formula & symmetry & system & method & remark & theoretical lowest direct band-gap energy E$_{dir}$ [eV] & expt. \\
\hline
magnesium cadmium sulfide MgCd$_{2}$S$_{3}$ & P6$_{3}$mc & - & HSE06@PBE & - & 2.567 & - \\
orthorhombic TiLa$_{2}$O$_{5}$ & - & +1% (010) biaxial strain & r2SCAN0 & - & 6.350 & - \\
Ga3AlAs4 & Pm & +2% biaxial strain in the (001) plane, other dimensions held & DFT-PBEsol & - & 0.449 & Ga0.75Al0.25As (alloy, F-43m): band gap 1.81 eV (film, 300 K, direct, reflectivity) \\
scandium gallium aluminum oxide Sc$_{2}$GaAlO$_{6}$ & P$\bar{6}$m2 & +1.6% [0001] uniaxial strain, lateral dimensions fixed & DFT-HSE06 & - & 4.966 & - \\
GeSi$_{13}$ & R3m & - & GFN1-xTB (tight binding) & - & 1.143 & - \\
B20 RuGe & P2$_{1}$3 & - & B3LYP & doubtful: the step to a band edge, which was taken from another method's bands, may not hold here & 1.071 & band gap 0.15 eV (B20 cubic, ceramic, electrical resistivity) \\
NaSbCl2I2 & P3m1 & - & PBE+D3(BJ) & - & 1.575 & - \\
GeSiO$_{4}$ & C222$_{1}$ & - & HSE06@PBE & - & 6.095 & - \\
BiScO3 & P4mm & - & DFT-HSE06 & - & 3.325 & - \\
Bi4Sb2Te9 & - & sheet, +1% biaxial strain in its plane & PBE+D3 & - & 1.051 & - \\
tin oxide SnO$_{2}$ & - & two-dimensional crystal & vdW-DF2 & - & 2.220 & - \\
Ge$_{9}$Si$_{7}$ & Pm & - & DFT-HSE06 & - & 0.929 & - \\
lanthanum yttrium scandium oxide LaYSc$_{2}$O$_{6}$ & P3m1 & - & DFT (LDA) & - & 3.336 & - \\
zirconium titanium oxide ZrTiO$_{4}$ & P$\bar{4}$m2 & - & rSCAN & - & 2.926 & ZrTiO4 (alloy, Pbcn): band gap 3.65 eV (diffuse reflectance at room temperature) \\
calcium lead zirconium oxide CaPb$_{2}$Zr$_{3}$O$_{9}$ & P4mm & -0.5% (001) biaxial strain & DFT-PBEsol & - & 3.175 & - \\
In$_{2}$SeS & R3m & - & PBE0@PBE & - & 1.566 & - \\
HfSiC$_{2}$ & R3m & - & HSE06@PBE & - & 2.122 & - \\
TiSiO$_{4}$ & Cmmm & +1% (001) biaxial strain & DFT-HSE06 & - & 2.600 & - \\
tetragonal WO$_{3}$ & P4/nmm & -1% (100) biaxial strain & DFT-PBEsol & - & 0.542 & unstrained WO3 (P21/c): smallest direct gap 3.5 eV (direct optical gap, photoelectrochemical) \\
wurtzite InN & P6$_{3}$mc & - & HSEsol & - & 0.684 & band gap 0.7 eV (photoluminescence) \\
rubidium cadmium fluoride RbCdF$_{3}$ & Pm$\bar{3}$m & (110) biaxial strain, ε$_{∥}$ = -2.25%, ε$_{⊥}$ = 0 & HSE06@PBE & - & 6.838 & - \\
zinc-blende AlP & - & -1% (001) biaxial strain & GW (G0W0 from PBE) & - & 4.249 & unstrained AlP (F-43m): smallest direct gap 3.6 eV (298 K, at zone centre) \\
WSeTe & - & two-dimensional crystal & HSEsol & - & 1.829 & - \\
β-PbF$_{2}$ & - & - & HSE06@PBE & - & 5.795 & band gap 5.0 eV (CaF2 type, approximate) \\